| Formula | Symmetry | Theory | Remark | Calculated VBM–CBM gap [eV] | experimental value |
|---|---|---|---|---|---|
| BeZnCd2Se4 | No. 82 | DFT (r2SCAN) | - | 1.86 | - |
| InAg2TlS4 | No. 82 | hybrid DFT (HSE06) | - | 0.88 | - |
| Au15Cu21Cs4 | No. 164 | r2SCAN+rVV10 | - | 0.00 | - |
| Tl2ThI6 | C2/c | hybrid DFT (HSE06) | - | 2.91 | - |
| Bi7La8IO32 | No. 1 | hybrid DFT (HSE06) | - | 1.51 | - |
| Sc5PtBi5PbSr12O36 | No. 1 | r2SCANh | - | 2.30 | - |
| Ca3SbBO3 | No. 194 | r2SCANh | - | 3.04 | - |
| RbBa2Sr2BiCu2O8 | P-1 | DFT (r2SCAN) | - | 0.93 | - |
| Ti3Co2O8 | No. 166 | r2SCAN+U | - | 2.35 | - |
| CaKSb | No. 129 | hybrid DFT (HSE06) | - | 2.20 | - |
| strontium zinc oxide (SrZnO2) | No. 123 | hybrid DFT (HSE06) | - | 0.60 | SrZnO2 (Pnma): band gap = 3.95 eV (nanostructure, optical absorption edge) |
| LiBiSe2 | Fd-3m | DD-r2SCANH with spin-orbit coupling | - | 1.53 | - |
| CuMg7Hg23BS32 | Cm | HSEsol | - | 0.97 | - |
| RbTaTeO6 | Imma | hybrid DFT (HSE06) | - | 4.11 | - |
| VAu3Te4 | No. 215 | r2SCAN+rVV10 | - | 0.63 | - |
| Hf8O15F2 | No. 2 | hybrid DFT (HSE06) | - | 5.78 | - |
| boron phosphide (BP) | No. 186 | hybrid DFT (HSE06) | - | 2.04 | BP (adamantine, F-43m): band gap = 2.0 eV (300 K) |
| Mo2MgO6 | No. 136 | hybrid DFT (HSE06) | - | 2.23 | - |
| Zn7Mg24PbO32 | No. 221 | hybrid DFT (HSE06) | - | 3.60 | - |
| Ca2Sb | I4/mmm | hybrid DFT (HSE06) | - | 0.43 | - |
| Mg2TiO4 | Imma | hybrid DFT (HSE06) | - | 5.22 | - |
| GaZnCd2SbTe3 | No. 31 | r2SCAN+rVV10 | - | 0.97 | - |
| DyRbS2 | No. 166 | hybrid DFT (HSE06) | 4f levels left out | 3.19 | - |
| SnRu2Sc | No. 225 | DFT (r2SCAN) | - | 0.00 | - |